compound & space group & system & experimental value & method & remark & result \\
\hline
monoclinic Ni$_2$Au & C2/m, monoclinic & (100) surface plane, 19.6 Å thick & - & DFT (PBE) & - & surface energy 0.9 J/m² \\
trigonal NbWSe$_4$ & P$\bar{3}$m1, trigonal & Se-site P (site 4 of 4), 1 out of 24 & - & PET-MAD-S 1.6 (machine-learned potential) & doubtful: it includes the strain energy of another functional's geometry & substitution energy 1.2 eV \\
fluorite-type LuH2 & Fm-3m & - & volume 10.62 Å³/atom (diffraction) & MACE-MPA-0 (machine-learned potential) & - & volume 10 Å³ per atom \\
rhombohedral LiGdSe$_2$ & R$\bar{3}$m, rhombohedral & (11$\bar{2}$0) surface plane, 6.1 Å thick & - & DFT (PBEsol) & - & ionization potential 4.2 eV \\